{"compound": "Ga2Al4As3Sb3", "space_group": "Cm", "system": "-1.5% biaxial strain in the (100) plane", "method": "DFT (PBEsol)", "d_max from Sb to its first coordination shell [Å]": 2.653, "strain along the (100) plane normal [%]": 1.463}
{"compound": "In2Al3P2As3", "space_group": "No. 160", "method": "MACE-MPA-0+D3(BJ) (machine-learned potential)", "V/N [A^3/atom]": 23.7}
{"compound": "Cs2SrV4O12", "space_group": "No. 123", "system": "uniaxially strained by +1.5% along [001]", "method": "r2SCAN meta-GGA", "direction-averaged hole mass mh (harmonic mean) [m0]": 3.036, "E_strained − E_unstrained [meV per atom]": 0.757, "σ_uniaxial (tensile > 0) [GPa]": 0.961}
{"compound": "MgZn3O4", "space_group": "P-43m", "method": "MACE-MPA-0 (machine-learned potential)", "V/N [A^3/atom]": 12.3}
{"compound": "Sn3SiGe4", "space_group": "P3m1", "system": "+0.5% biaxial strain in the (0001) plane", "method": "GFN1-xTB (tight binding)", "V/N [A^3/atom]": 27.2}
{"compound": "MgCdZn2S4", "space_group": "No. 156", "system": "uniaxially strained by -3% along [0001]", "method": "DFT (PBE)", "electron band mass [m0]": 0.18}
{"compound": "rock-salt lead monotelluride", "space_group": "No. 225", "method": "PET-OMAD-S (machine-learned potential)", "bulk modulus B [GPa]": 40, "expt.": "bulk modulus = 39.8 GPa"}
{"compound": "Pb3SnO", "space_group": "No. 221", "method": "r2SCAN meta-GGA", "lowest zone-centre optic mode frequency (negative when imaginary) [cm-1]": -60.62}
{"compound": "Au4PbP10", "space_group": "R3m", "method": "MS2", "computed bandgap energy [eV]": 0.15}
{"compound": "VNbCN", "space_group": "No. 160", "system": "-0.8% equibiaxial strain in (0001)", "method": "r2SCAN meta-GGA", "strain along the (0001) plane normal [%]": 0.553}
{"compound": "wurtzite boron nitride", "method": "GFN1-xTB (tight binding)", "V/N [A^3/atom]": 5.9, "expt.": "BN (F-43m): volume = 5.91 Å³/atom (diffraction)"}
{"compound": "In2SeS", "system": "2D sheet, -2% in-plane biaxial strain", "method": "DFT (PBE)", "remark": "doubtful", "ionisation energy [eV]": 6.34}
{"compound": "HfZr3Si2Ge2", "space_group": "Pm", "method": "DFT (PBE)", "V/N [A^3/atom]": 18.2}
{"compound": "Sn2CGe", "space_group": "Cm", "method": "DFT (PBEsol)", "mass per unit volume [g/cc]": 6.225, "mean NN distance [Å]": 2.343, "lattice parameter along the a axis [Å]": 14.43, "b [Å]": 3.857, "lattice constant c [Å]": 9.632, "angle between the a and c axes of the conventional cell [°]": 105.9}
{"compound": "Ag3Zn3Sn2", "space_group": "Pm", "system": "+1% biaxial strain in the (010) plane, other dimensions held", "method": "r2SCAN meta-GGA", "remark": "doubtful: the cell may not be fully relaxed", "shortest Sn nearest-neighbour distance [Å]": 2.922, "d_max from Sn to its first coordination shell [Å]": 3.308}
{"compound": "Ti2N2O", "space_group": "No. 9", "method": "HSEsol", "computed minimum direct band gap [eV]": 2.526}
{"compound": "AuAg4In3", "space_group": "P-6m2", "method": "DFT (PBEsol)", "remark": "doubtful", "D(E) averaged from about 0.2 eV below to about 0.2 eV above EF [states/eV per atom]": 0.350}
{"compound": "Cu4In3GaO8", "space_group": "C2/m", "method": "DFT-LDA", "remark": "doubtful", "direction-averaged hole mass mh (harmonic mean) [m0]": 3.724}
{"compound": "KScSTe", "space_group": "No. 160", "system": "uniaxially strained by -1.5% along [11-20]", "method": "DFT (PBE)", "computed bandgap energy [eV]": 0.64}
{"compound": "TiReS2Se2", "space_group": "No. 6", "method": "PBE+D3(BJ)", "ΔHf [eV atom⁻¹]": -0.72}
{"compound": "CoNi4Si10", "space_group": "No. 139", "system": "+1% equibiaxial strain in (001)", "method": "DFT (PBE)", "remark": "doubtful", "⟨σ∥⟩ (tension positive) [GPa]": 1.464}
{"compound": "Ta2W4CN5", "space_group": "No. 156", "method": "PET-OMat-S (machine-learned potential)", "isotropic shear modulus μ (Hill approximation) [GPa]": 219.1, "modulus of elasticity (Hill average) [GPa]": 544.7, "elastic stiffness constant C11 [GPa]": 592.4, "elastic stiffness constant C12 [GPa]": 261.2, "elastic stiffness constant C13 [GPa]": 178.9, "elastic stiffness constant C33 [GPa]": 764.4}
{"compound": "Ti7SiC8", "space_group": "No. 156", "method": "WC", "remark": "doubtful: it includes the strain energy of another functional's geometry", "ΔHf [eV atom⁻¹]": 0.32}
{"compound": "cubic lead difluoride", "system": "-2.4% equibiaxial strain in (001)", "method": "PET-OMAD-S (machine-learned potential)", "V/N [A^3/atom]": 16.7, "expt.": "unstrained PbF2 (Fm-3m): volume = 18.02 Å³/atom (diffraction)"}